formula; space group; case; method; vacuum work function [eV]; measured
(1 0 0)-oriented Pt5MgGe surface; P4/mmm; a half layer of MgPt2 termination above Pt3Ge; DFT (r2SCAN); 4.79; -
(1 1 0)-oriented In3Pu surface; Pm-3m; a half layer of In termination above PuIn; DFT (r2SCAN); 3.74; -
(1 1 0)-oriented Cr2Hf surface; Fd-3m; Cr termination above HfCr; DFT (r2SCAN); 3.75; -
(0 0 1)-oriented Zn2Pd3Nb surface; P4/mmm; Zn termination above Pd and Zn; DFT (r2SCAN); 3.65; -
(0 1 -1)-oriented ordered W0.5Mo0.5O2 surface; P-1; 2 O termination above WMo; DFT (r2SCAN); 4.06; -
(0 0 1)-oriented Cr2FeTe4 surface; C2/m; Cr termination above Te; DFT (r2SCAN); 3.87; -
(10-10)-oriented ε-Fe2N surface; P-31m; Fe2N termination above Fe2N and Fe2N; DFT (r2SCAN); 4.43; -
(0 2 1)-oriented monoclinic As2Se3 surface; P21/c; a half layer of Se termination above 2 As (out of As3Se2), Se (out of AsSe), AsSe (out of As2Se), Se, Se, As, a half layer of Se and 2 Se; r²SCAN+rVV10; 4.98; -
(1 1 1)-oriented CdNi4Nd surface; F-43m; Ni termination above Nd; DFT (r2SCAN); 3.48; -
(1 0 0)-oriented AgPd4Ca surface; F-43m; Ag termination above 2 Pd; DFT (r2SCAN); 4.51; -
(0 0 1)-oriented Sn2Ni2La surface; P4/nmm; Ni termination above 2 Sn; DFT (r2SCAN); 4.46; -
AgCu2SbTe4; I-42m; (001) surface, ending in 2 Te over 2 Cu; r²SCAN+rVV10; 5.12; -
(0 0 1)-oriented AlPt2 surface; Pnma; Pt termination above Al; DFT (r2SCAN); 4.83; -
(1 1 0)-oriented Ga2PdTm surface; Cmcm; 2 Ga termination above Pd; DFT (r2SCAN); 4.58; -
(0 1 1)-oriented Ba6Ge5N2 surface; Pmmn; Ge termination above Ge and BaGe; DFT (r2SCAN); 2.96; -
Ca2CuGe2; C2/m; (010) surface, ending in Ca2CuGe2 over Ca2CuGe2; DFT (r2SCAN); 3.43; -
(1 0 1)-oriented AlZnPt2 surface; P4/mmm; a half layer of Zn termination above Pt; DFT (r2SCAN); 4.88; -
L12 Mg3In; Pm-3m; (110) surface, ending in MgIn over 2 Mg; DFT (r2SCAN); 3.86; -
half-Heusler MgPtSb; F-43m; (100) surface, ending in Pt over MgSb; DFT (r2SCAN); 4.60; -
Sc6Mg2N; Fm-3m; (100) surface, ending in Sc4N over Sc2Mg2; DFT (r2SCAN); 3.27; -
(11-20)-oriented Sn7Mg12Ba2 surface; P-3; Mg termination above Sn; DFT (r2SCAN); 3.54; -
Zr2Ti2GeSi; P4mm; (001) surface, ending in Zr over Ge; DFT (r2SCAN); 3.18; -
(0 0 1)-oriented C54-TiSi2 surface; -; TiSi2 termination above TiSi2; DFT (r2SCAN); 3.60; TiSi2 (Fddd): work function 4.53 eV (photoemission in ultrahigh vacuum)
(1 0 3)-oriented α-ZnP2 surface; P43212; P termination above Zn; DFT (r2SCAN); 5.10; -